Calculated properties

When Ag7Cu in Fm-3m is calculated with GFN1-xTB (tight binding) (remark: without LO-TO splitting), the ω_max(Γ) is 177 1/cm. When InN is calculated with DFT (LDA) (remark: without LO-TO splitting), the ω_max(Γ) is 572 1/cm. Experimentally, InN (F-43m) has a highest zone-centre phonon of 457 cm⁻¹ (film, Raman scattering). We ran PET-MAD-S 1.6 (machine-learned potential) on SrPtO3 in P63/mmc (remark: without LO-TO splitting) and found that its ω_max(Γ) is 642 1/cm. We ran SevenNet-0+D3(BJ) (machine-learned potential) on C8H2Br4O4 in C2/m (remark: without LO-TO splitting) and found that its ω_max(Γ) is 2435 1/cm.